Calculated properties

| formula | symmetry | system | method | remark | result | experiment |
|---|---|---|---|---|---|---|
| TaCrP2 | Imm2 | - | GGA-PBE | - | density 8.528 g/cm³; mean distance to the nearest neighbour 2.423 Å; lattice constant a 3.245 Å; lattice constant b 6.367 Å; lattice constant c 5.559 Å; mean distance from Cr to its 6 nearest neighbours 2.438 Å | - |
| Li2Zn3Te4 | #215 | - | DFT-LDA | - | formation energy -0.58 eV per atom | - |
| CoRuO3 | #161 | - | GGA-PBE | not the ground state | volume 10.3 Å³ per atom | - |
| MnFeCoNi2 | #6 | superlattice with a 1 + 1 repeat | GGA-PBE | - | volume 11.6 Å³ per atom | - |
| TaNbW2Ge2Si6 | Pm | 1 + 1 superlattice | GGA-PBEsol | - | density of states within about 0.4 eV of the Fermi level 0.253 states/eV per atom | - |
| MnWSi2 | #38 | - | GGA-PBE | doubtful: it includes the strain energy of another functional's geometry | formation energy -0.05 eV per atom | - |
| MnAs (manganese arsenide) | #194 | - | MACE-MPA-0 (machine-learned potential) | - | volume 16.5 Å³ per atom | MnAs (Pnma): volume = 16.73 Å³/atom (diffraction) |
| GaSe (gallium selenide) | - | nanosheet, 180°-twisted bilayer with Se in the hollow position | HSE | - | calculated smallest direct gap 2.347 eV | - |